Calculated properties

SOGGA11 predicts that vanadium(IV) oxide (VO2) (space group Pa-3, No. 205) (at the lattice parameters of SnO2) has a total magnetic moment per atom of 0.3 μB/atom.
PBEsol gives Mn3V6TiZr2 (space group Immm, No. 71) (uniaxial strain ∥ [001]: -0.5%) a V/N of 14 Å3/atom.
HSE06 predicts that Sr2CaGa2P4 (space group P1) has a calculated lowest direct bandgap of 1.855 eV.
r2SCAN+D3(BJ) gives C5H13Cl3N2Mg (space group P21) (remark: doubtful) a hole eff. mass (directional harmonic avg.) of 5.416 m_0.
r2SCAN+D3(BJ) gives ordered GaSe0.5S0.5 (space group R3m, No. 160) ((0001)-plane biaxial strain: -1%) a hole eff. mass (directional harmonic avg.) of 0.414 m_0, an energy difference ΔE with respect to the unstrained lattice of 2.115 meV/atom and a mean in-plane stress σ∥ (positive = tensile) of -1.403 GPa.
MACE-MPA-0 (machine-learned potential) gives PtCoF6 (space group R-3, No. 148) a V/N of 14 Å3/atom. Measurements on it find a volume of 12.46 Å³/atom (diffraction).
PET-OMat-S (machine-learned potential) predicts that GaAlNb6C2 (space group Amm2, No. 38) ((010)-plane biaxial strain: +3%) has a V/N of 16 Å3/atom.
rev-vdW-DF2 predicts that Fe2Cu3Ge (space group P63/mmc) has an electronic DOS in a window of about ±0.4 eV centered on the Fermi energy of 0.625 states/eV per atom, a spin polarization around the Fermi energy of -47.64 % and a largest single-site spin moment (m_max) of 2.543 Bohr magnetons.